First-principles data

crystal & symmetry & case & functional & remark & result & measured \\
\hline
SnGe & P63mc & - & GFN1-xTB (tight binding) & - & max. Γ phonon freq. (computed cell) 235.8 cm⁻¹ & - \\
In$_{3}$Al$_{2}$P$_{3}$As$_{2}$ & #8 & - & HSE03 & - & theoretical maximum bandgap in the neighbourhood of the Fermi energy 1.363 eV; theoretical highest occupied to lowest unoccupied eigenvalue gap 1.363 eV & - \\
chromium(III) chloride & - & two-dimensional crystal & PBEsol & - & a-axis lattice constant 5.925 Å; mean nearest-neighbour (NN) spacing 2.323 Å; z$_{max}$ − z$_{min}$ of the atomic positions 2.642 Å; average distance between Cr and its 6 nearest neighbours 2.323 Å & - \\
(110) B2 CoFe surface & - & thickness t = 15.8 Å & PBE & - & near-Fermi-level density of states (DOS, window half-width ≈ 0.2 eV) 0.593 states/eV per atom; spin polarisation of the electronic states near the Fermi level -53.47 %; maximum local spin moment 2.916 μ_B & - \\
BaSrTiSnO$_{6}$ & #25 & - & HSE06 & - & theoretical maximum bandgap in the neighbourhood of the Fermi energy 4.772 eV; theoretical highest occupied to lowest unoccupied eigenvalue gap 4.772 eV & - \\
sinoite (disilicon dinitride oxide) & - & neutral Si vacancy, 30 atoms per supercell & PBE+D3 & - & net spin magnetisation per cell 4 μ_B; maximum local spin moment 0.573 μ_B & - \\
AlB2-type hafnium diboride & - & neutral Hf vacancy, 24 atoms per supercell & r2SCAN & - & average outward relaxation of the first-neighbor shell around the defect -0.006 Å; maximum host-atom displacement 0.018 Å & - \\
Zn$_{5}$SeTe$_{4}$ & #160 & Au replacing Zn (site 1 of 5), 1 of 20 replaced & PBEsol & - & a-axis lattice constant 4.226 Å; unit-cell edge length c 52.06 Å; ⟨d$_{NN}$⟩ (dopant site, 4-fold coordination) 2.672 Å; volumetric strain based on volume per atom 0.176 % & - \\
NbMnC & #30 & - & r2SCAN & - & near-Fermi-level density of states (DOS, window half-width ≈ 0.4 eV) 0.483 states/eV per atom; spin polarisation of the electronic states near the Fermi level 6.73 %; maximum local spin moment 2.444 μ_B & - \\
Cd$_{5}$Sn & #155 & - & PBEsol & - & a-axis lattice constant 5.325 Å; unit-cell edge length c 16.36 Å & - \\
zinc silicon nitride & #156 & Cu replacing Zn, 1 of 9 replaced & PBE & - & a-axis lattice constant 3.058 Å; unit-cell edge length c 5.291 Å; ⟨d$_{NN}$⟩ (dopant site, 4-fold coordination) 1.999 Å; volumetric strain based on volume per atom -0.576 % & - \\
(010) TaNb$_{5}$P$_{6}$ surface & #44 & thickness t = 15.1 Å & PBEsol & - & near-Fermi-level density of states (DOS, window half-width ≈ 0.2 eV) 0.428 states/eV per atom & - \\
Al$_{3}$GaTe$_{4}$ & - & two-dimensional crystal & LDA & doubtful: it includes the strain energy of another functional's geometry & mixing energy relative to isostructural AlTe and GaTe sheets -9.036 meV per atom & - \\
(010) Ga$_{2}$Al$_{2}$P$_{3}$As surface & #8 & thickness t = 5.9 Å & PBE & - & electron affinity χ 4.98 eV & - \\
TaVN$_{2}$ & #174 & - & PBEsol & - & near-Fermi-level density of states (DOS, window half-width ≈ 0.4 eV) 0.248 states/eV per atom & - \\
Si$_{4}$H & - & two-dimensional crystal, Cl substituted for the outermost H atoms & PBE & - & electron affinity χ 4.86 eV & - \\
PbBrI & P3m1 & sheet, 4 layers & rev-vdW-DF2 & doubtful & electron affinity χ 4.99 eV & - \\
hexagonal diamond Si & P63/mmc & (11-20) surface, 7.6 Å film, hydrogen-capped & HSE06 & - & theoretical E$_{gap}$ 2.38 eV & bulk Si (4-layer polytype, P63/mmc): band gap = 1.2 eV (optical transmission) \\
(111) fluorite-type cobalt disilicide surface & - & thickness t = 9.3 Å & r2SCAN & - & E$_{surf}$ 1.73 J/m^2 & - \\
NaAgClBr & R3m & neutral Na-on-Ag antisite, 28-atom cell & PBEsol & - & average outward relaxation of the first-neighbor shell around the defect 0.045 Å; maximum host-atom displacement 0.060 Å & - \\
(010) thallium metavanadate surface & #57 & thickness t = 21.9 Å & r²SCANh & - & theoretical E$_{gap}$ 3.68 eV & - \\
HgZnSeTe & #160 & Cu replacing Zn, 1 of 7 replaced & PBEsol & - & theoretical highest occupied to lowest unoccupied eigenvalue gap 0.000 eV & - \\
WMoS$_{3}$Se & #156 & neutral Mo antisite on the W site, 24 atoms per supercell & LDA & - & theoretical maximum bandgap in the neighbourhood of the Fermi energy 0.656 eV; theoretical highest occupied to lowest unoccupied eigenvalue gap 0.656 eV & - \\
AlBN2 & R3m & - & PBEsol & - & V/N 8.2 Å³ per atom & - \\
KLaRu$_{2}$O$_{6}$ & #38 & - & r2SCAN & - & theoretical highest occupied to lowest unoccupied eigenvalue gap 0.060 eV & - \\
(110) B1 lithium chloride surface & - & thickness t = 7.2 Å & SevenNet-0 (machine-learned potential) & - & E$_{surf}$ 0.29 J/m^2 & - \\
Zn2CdS3 & Cmc21 & - & PBEsol & - & max. Γ phonon freq. (computed cell) 330.3 cm⁻¹; mixing energy relative to ZnS and CdS in the P63mc structure 2.933 meV per atom & - \\
(110) PtInAl surface & #216 & thickness t = 4.4 Å & PBE & - & mean nearest-neighbour (NN) spacing 2.534 Å; vertical distance between the film's topmost and bottommost nuclei 3.038 Å; shortest interatomic contact 2.417 Å & - \\
(001) iridium surface & - & thickness t = 9.7 Å & MEAM (force field) & - & E$_{surf}$ 2.91 J/m^2 & - \\
(11$\bar{2}$0) strontium subnitride surface & #166 & thickness t = 5.7 Å & PBEsol & - & work function φ 2.32 eV & - \\
GeSc2Se2Te2 & R3m & Br substituting for Se (3-fold site), 1 in 8 & rVV10 & - & a-axis lattice constant 3.989 Å; unit-cell edge length c 41.50 Å; ⟨d$_{NN}$⟩ (dopant site, 3-fold coordination) 2.811 Å; volumetric strain based on volume per atom 0.014 % & - \\
tin dioxide & - & (100)-oriented slab, roughly 12 angstroms thick & r2SCAN & - & electron affinity χ 6.48 eV & - \\